{"compound": "AgAlTe2", "space_group": "I-42d", "system": "+2.25% biaxial strain in the (001) plane", "method": "PBE+D3(BJ)", "average volume per atom [Å³/atom]": 30.8, "lab value": "unstrained AgAlTe2 (I-42d): volume = 29.31 Å³/atom (diffraction)"}
{"compound": "perovskite Ti3AlC", "method": "MACE-MPA-0 (machine-learned potential)", "average volume per atom [Å³/atom]": 14.3}
{"compound": "Li2MgMn3O8", "space_group": "R-3m, rhombohedral", "method": "PET-OMat-S (machine-learned potential)", "average volume per atom [Å³/atom]": 10.3}
{"compound": "Ga4AlSbAs4", "space_group": "R3m, rhombohedral", "method": "DFT-PBEsol", "average volume per atom [Å³/atom]": 23.9}
{"compound": "SrPbP", "space_group": "P-6m2", "system": "at 6 GPa", "method": "PET-OMat-S (machine-learned potential)", "average volume per atom [Å³/atom]": 26.1}
{"compound": "CuSO4", "space_group": "F-43m, cubic", "method": "MACE-MPA-0 (machine-learned potential)", "average volume per atom [Å³/atom]": 20.4, "lab value": "CuSO4 (Pnma): volume = 11.27 Å³/atom (100 K, diffraction)"}
{"compound": "Ta2W2CN3", "space_group": "Imm2, orthorhombic", "system": "uniaxial strain ∥ [100]: +1.2%", "method": "DFT (r2SCAN)", "average volume per atom [Å³/atom]": 10.7}
{"compound": "V2O5", "space_group": "I4/mmm, tetragonal", "method": "CHGNet 0.3.0 (machine-learned potential)", "average volume per atom [Å³/atom]": 15.9, "lab value": "V2O5 (Pmmn): volume = 12.80 Å³/atom (292 K, diffraction)"}
{"compound": "rhombohedral BaTiO3", "system": "uniaxial strain ∥ [1-100]: -3.6%", "method": "SevenNet-l3i5 (machine-learned potential)", "average volume per atom [Å³/atom]": 13.4, "lab value": "unstrained BaTiO3 (R3m): volume = 12.84 Å³/atom (diffraction)"}
{"compound": "Pt3Zn3AlGe", "space_group": "Amm2, orthorhombic", "method": "DFT-PBE", "average volume per atom [Å³/atom]": 15.2}
{"compound": "rocksalt BaTe", "method": "DFT (r2SCAN)", "average volume per atom [Å³/atom]": 44.0, "lab value": "volume = 42.62 Å³/atom (diffraction)"}
{"compound": "Ba2LaSbO6", "space_group": "Fm-3m, cubic", "method": "DFT (r2SCAN)", "average volume per atom [Å³/atom]": 16.3}